DFT results

When Be3B2O3N2 (R3m) is calculated with HSE, the calculated electronic band gap is 7.51 eV.

We ran r²SCAN on Ag2MgGeO4 (Pc) and found that its bulk modulus is 97 GPa.

We ran a learned potential, on slabs that it relaxed and DFT didn't on Ca2AgCd3As4 (P-3m1) and found that its Wulff-averaged surface energy from slabs optimized by a machine learning interatomic potential without DFT relaxation is 0.65 J/m², its area fraction of the dominant facet family in the Wulff shape (MLIP-relaxed slabs, no DFT relaxation) is 79 %, its equilibrium morphology flatness from MLFF-optimised slabs without DFT re-optimisation is 1.01, its elongation of the equilibrium crystal shape from slabs relaxed with a machine-learned potential rather than DFT is 1 and its sphericity Ψ of the Wulff construction from slabs optimized with a machine-learned interatomic potential and not with DFT is 0.87.

When LuBi3O6 (Cm) (spin polarization neglected) is calculated with r²SCAN+U, the formation enthalpy is -1.97 eV atom⁻¹.

We ran r²SCAN on a neutral vacant silver site (VAg) in Ag2MgSn3Se4S4 (C2/m) (Ag-rich conditions) and found that its E_form is 1.21 eV.

When NaScSiO4 (Pnma) is calculated with HSE, the calculated smallest direct gap is 6.45 eV, the volumetric mass density is 3.25 g/cm³ and the formation energy with respect to competing phases is -8 meV per atom.

When MgSc2Nb4S3 (I4/mmm) is calculated with r²SCAN+rVV10, the volumetric mass density is 5.34 g/cm³, the E_coh is 5.71 eV atom⁻¹ and the density of states at the Fermi level is 0.642 per eV per atom.

We ran r²SCAN on CoPt (P-3m1) and found that its volume per atom is 13.4 Å^3/atom. As measured, CoPt (P4/mmm) has a volume of 13.34 Å³/atom (diffraction).

When Pt3Cd2P (P4132) is calculated with r²SCAN, the formation enthalpy is -0.41 eV atom⁻¹.

We ran PET-MAD corrected by r²SCAN+rVV10, by classical dynamics on Na5TaWSe8 (P-4) (element: Na, temperature: 600, vacancies: 2) and found that its log₁₀ of the sodium self-diffusion coefficient (or its upper limit) from molecular dynamics with a DFT-corrected interatomic potential at 600 K with 2% of Na sites vacant is -4.90 cm²/s, its logarithm of the sodium ion conductivity (or its upper limit) at 600 K with 2% vacancies on the sodium sublattice is 0.11 log₁₀ of S/cm and its Arrhenius barrier E_act for Na diffusion at a vacancy fraction of 2% on Na sites, by MD with a DFT-corrected force field is 0.14 eV.

When a (001)-oriented SrCu9In2 surface (P4/mbm) is calculated with r²SCAN (remark: on the Cu side of (001), next to Cu), the dissociative adsorption barrier of gas-phase NH3 (r2SCAN) is 0.51 eV, the ΔE‡_diss(NH3*, r²SCAN) is 1.51 eV, the r²SCAN transition state energy for dissociative chemisorption of NH3 is 0.51 eV and the final-state energy for NH3 dissociation onto adjacent sites (r2SCAN) is -0.23 eV.

We ran r²SCAN on BaCaCoN2 (C2/m) and found that its volumetric mass density is 4.60 g/cm³, its formation energy with respect to competing phases is 55 meV per atom and its E_coh is 4.35 eV atom⁻¹.